DFT results

r²SCAN run on LaRh6Ge4 (P-6m2) finished: V/N = 16 Å³/atom
r²SCAN run on lead magnesium titanium oxide (Pb3Mg4TiO12) (No. 146) finished: V/N = 12 Å³/atom
r²SCAN run on nickel ruthenium phosphide (NiRuP) (No. 189) finished: V/N = 12 Å³/atom
r2SCAN+rVV10 run on RbPb2F5 (I4/mcm) finished: V/N = 18 Å³/atom
r²SCAN run on L12 Pd3Sn finished: V/N = 16 Å³/atom; vs measured: volume 15.61 Å³/atom (diffraction)
HSE run on barium magnesium bismuth antimonide (Ba3Mg6Bi5Sb) (No. 157) finished: V/N = 34 Å³/atom
r²SCAN run on strontium lanthanum fluoride (Sr2LaF7) (No. 44) finished: V/N = 15 Å³/atom
r2SCAN+D4 run on TiTe2 (P63mc) finished: V/N = 28 Å³/atom; vs measured: TiTe2 (P-3m1): volume 26.76 Å³/atom (diffraction)
r²SCAN run on Nb3Os intermetallic (No. 225) finished: V/N = 17 Å³/atom; vs measured: Nb3Os (Pm-3n): volume 16.79 Å³/atom (diffraction)
r²SCAN run on V2O3(SeO4)2 (No. 15) finished: V/N = 13 Å³/atom
GGA-PBE run on scandium iridium arsenide (ScIrAs) (No. 62) finished: V/N = 17 Å³/atom
r2SCAN+rVV10 run on CrB-type VB (Cmcm) finished: V/N = 9 Å³/atom; vs measured: volume 9.43 Å³/atom (diffraction)
r2SCAN+rVV10 run on neodymium telluride (Nd2Te5) (No. 63) finished: V/N = 31 Å³/atom; vs measured: volume 30.62 Å³/atom (diffraction)
r2SCAN+rVV10 run on copper magnesium gallium selenide (CuMg2GaSe4) (No. 121) finished: V/N = 24 Å³/atom
r²SCAN run on rhombohedral CsPbF3 finished: V/N = 22 Å³/atom; vs measured: volume 21.84 Å³/atom (diffraction)
GGA-PBE run on BaTh3Ir4 intermetallic (No. 59) finished: V/N = 25 Å³/atom
r²SCAN run on neodymium nickel germanide (NdNiGe3) (No. 107) finished: V/N = 18 Å³/atom
r²SCAN run on InTiAsO6 (No. 149) finished: V/N = 11 Å³/atom
r²SCAN run on KAgSc2S4 (R3m) finished: V/N = 22 Å³/atom
r2SCAN+rVV10 run on sodium thallium scandium fluoride (NaTl2ScF6) (No. 225) finished: V/N = 15 Å³/atom
HSE run on Zn3Be2Se5 (C2) finished: V/N = 20 Å³/atom
r²SCAN run on lead palladium fluoride (Pb2PdF6) (No. 12) finished: V/N = 17 Å³/atom
r2SCAN+U run on potassium cobalt oxide (KCoO2) (No. 129) finished: V/N = 14 Å³/atom; vs measured: volume 14.36 Å³/atom (diffraction)
vdW-DF3-opt2 run on KAs4O6I (P6/mmm) finished: V/N = 18 Å³/atom; vs measured: volume 18.45 Å³/atom (diffraction)